Simulation summary

[rev-vdW-DF2] AlSCl (space group P3m1): bulk modulus B0 = 28 GPa
[PBEsol0] Mg2SiO4 (space group P-3m1): bulk modulus B0 = 129 GPa [measured: Mg2SiO4 (olivine, Pnma): bulk modulus 125 GPa (single crystal, 300 K, high-pressure single-crystal X-ray diffraction)]
[GGA-PBEsol] IrAgCs2Cl6 (space group Fm-3m): bulk modulus B0 = 37 GPa
[r2SCAN meta-GGA] FrRbK2BrCl3 (space group Pm): bulk modulus B0 = 16 GPa
[GGA-PBEsol] Sr8BaAs6 (space group R-3): bulk modulus B0 = 34 GPa
[GGA-PBEsol] Co2Cs4SeS3F2 (space group Cm): bulk modulus B0 = 55 GPa
[PET-OMAD-S (machine-learned potential)] Al2Cu4Rh4Nb3Ti3 (space group Fmm2): bulk modulus B0 = 162 GPa
[PET-OMat-S (machine-learned potential)] Rh4TiHf3Si4 (space group Pm): bulk modulus B0 = 184 GPa
[GGA-PBEsol] LaSnSe (space group I4/mmm): bulk modulus B0 = 62 GPa
[MACE-MPA-0 (machine-learned potential)] ordered Mg0.75Zn0.25Ga (space group Immm): bulk modulus B0 = 45 GPa
[PET-MAD-S 1.6 (machine-learned potential)] Hg2CdS3 (space group Cmc2_1): bulk modulus B0 = 56 GPa
[HSE06 hybrid DFT] CsKLi2Cd2O4 (space group Cm): bulk modulus B0 = 49 GPa
[PET-OMAD-S (machine-learned potential)] BiPbK (space group P6_3mc): bulk modulus B0 = 18 GPa
[GGA-PBEsol] TcKRb2O4 (space group I-4): bulk modulus B0 = 31 GPa
[r2SCAN meta-GGA] InPd2RuMg3Ge2 (space group Amm2): bulk modulus B0 = 105 GPa
[GGA-PBEsol] Co5NbSc4 (space group P4/mmm): bulk modulus B0 = 132 GPa